First-principles data

* cesium gold fluoride CsAu$_{2}$F$_{7}$ (space group C2/c, #15), (001)-oriented surface, 9.4 Å film: r2SCAN+D3(BJ)-ATM electron affinity χ 5.70 eV
* MoGeSi (space group P4/nmm), (101) surface, 12.4 Å film: DFT (PBEsol) surface energy 2.23 J m⁻²
* titanium tin selenide TiSn$_{2}$Se$_{6}$ (space group C2/m, #12), nanosheet, 2 layers: rev-vdW-DF2 work function Φ 5.91 eV
* Na3POS3 (space group Cmc21), Se substituting for S (5-fold site), 16.7% Se: HSE06 hybrid DFT calculated largest gap near E$_{F}$ 3.727 eV, calculated ε(lowest unoccupied) − ε(highest occupied) 3.727 eV
* lead hafnium oxide PbHfO$_{3}$ (space group R3m, #160), neutral Pb monovacancy ($\mathrm{V_{Pb}}$), 35-atom cell, from the pure elements: DFT-LDA (remark: doubtful: it includes the strain energy of another functional's geometry) E$_{form}$ 5.08 eV
* Mg-La-Al compound Mg$_{3}$LaAl$_{8}$ (space group P3, #143), neutral Mg antisite on the Al site ($\mathrm{Mg_{Al}}$) (site 1 of 4), 36-atom cell: HSE06 hybrid DFT density of electronic states g(E) within roughly 0.4 eV on either side of the Fermi level 0.353 states/eV per atom
* MgZn3STe3 (space group Pm): DFT (PBEsol) average distance between Zn and its 4 nearest neighbours 2.572 Å
* TiCoNiCu (space group P4mm): EAM (force field) volume 12.9 Å3/atom
* calcium silver tin germanide CaAg$_{2}$SnGe (space group Cmcm, #63): PBEsol+D3(BJ) (remark: doubtful: it includes the strain energy of another functional's geometry) mixing enthalpy with respect to I4/mmm CaAg$_{2}$Ge$_{2}$ and I4/mmm CaAg$_{2}$Sn$_{2}$ 10.35 meV per atom
* cubic BAs (space group F$\bar{4}$3m, #216): BEEF-vdW calculated largest gap near E$_{F}$ 1.339 eV, calculated ε(lowest unoccupied) − ε(highest occupied) 1.339 eV; vs observed: band gap = 1.82 eV (zincblende)
* ordered In$_{0.2}$Ga$_{0.2}$Al$_{0.6}$Sb (space group R3m, #160): DFT (PBEsol) elastic constant C$_{44}$ 23.88 GPa, ν$_{H}$ 0.274, empirical-model Hv 4.088 GPa, longitudinal sound speed in the polycrystalline material 4.243 km/s, v$_{t}$ (polycrystal) 2.369 km/s, Debye temperature (elastic) 252.4 K
* Ta-Ni compound TaNi$_{3}$, slab cut parallel to the (0001) plane, about 13 Å thick, with Fe for the outermost Ni: BEEF-vdW calculated electronic band gap 0.00 eV
* In$_{3}$AsS$_{3}$(010) surface (space group Cm, #8), 10.1 Å film: HSE06 hybrid DFT average distance from each atom to its closest neighbor 2.441 Å, film thickness (nucleus to nucleus) 10.30 Å, minimum interatomic distance 2.368 Å
* ordered Sn$_{0.4}$Ge$_{0.2}$Si$_{0.4}$ (space group P1, #1), substitutional Al on the Si site ($\mathrm{Al_{Si}}$) (site 2 of 4), 1 in 12: r2SCAN meta-GGA lattice parameter a 4.189 Å, b lattice parameter 5.973 Å, c 11.09 Å, average bond length at the dopant site (4 nearest neighbors) 2.537 Å, relative change in volume per atom 0.795 %
* BaPdAg2Ga4 (space group R-3m): SG4 density of electronic states g(E) within roughly 0.4 eV on either side of the Fermi level 0.413 states/eV per atom
* cesium beryllium arsenide Cs$_{4}$BeAs$_{2}$ (space group R$\bar{3}$m, #166): DFT-LDA elastic constant C$_{33}$ 36.95 GPa, elastic constant C$_{44}$ 5.11 GPa, ω$_{max}$(Γ) of the simulation cell 795.0 cm-1, ν$_{H}$ 0.318, longitudinal sound speed in the polycrystalline material 2.482 km/s, v$_{t}$ (polycrystal) 1.283 km/s
* Fe-Co-Ni compound FeCo$_{3}$Ni$_{2}$ (space group C2/m, #12): MEAM (force field) volume 11.2 Å3/atom
* tin lead oxide Sn$_{5}$PbO$_{8}$ (space group P$\bar{1}$, #2): mBJ calculated electronic band gap 1.46 eV
* L10 NiPt (space group P4/mmm, #123), substitutional Cd on the Pt site ($\mathrm{Cd_{Pt}}$), 6.25% Cd: PBEsol+DMFT largest local d moment surviving at long times in the paramagnet 0.317 μ_B, largest instantaneous d-electron local moment 1.062 μ_B
* CuCo3Al2 (space group P4/mmm): PBEsol+SOC net spin moment 0.15 μ_B/atom
* Sr-Pd-In compound SrPd$_{4}$In (space group F$\bar{4}$3m, #216), substitutional K on the Sr site ($\mathrm{K_{Sr}}$), 12.5% K: WC density of electronic states g(E) within roughly 0.4 eV on either side of the Fermi level 0.462 states/eV per atom
* barium manganese oxide BaMnO$_{3}$ (space group R3m, #160): HSE06 hybrid DFT calculated largest gap near E$_{F}$ 3.573 eV, calculated ε(lowest unoccupied) − ε(highest occupied) 3.573 eV, largest on-site spin moment 2.721 μ_B; vs observed: BaMnO3 (P63/mmc): ordered moment = 1.31 μB (for Mn, 1.7 K, neutron powder diffraction)
* beta-As$_{2}$Te$_{3}$, substitutional Cd on the As site ($\mathrm{Cd_{As}}$), 1 in 14: SevenNet-l3i5+D3(BJ) (machine-learned potential) ΔE$_{sub}$ -0.62 eV
* Ca-La-Cu compound CaLa$_{2}$Cu$_{3}$ (space group P4/mmm, #123), (110)-oriented surface, 10.0 Å film: r2SCAN meta-GGA work function Φ 2.75 eV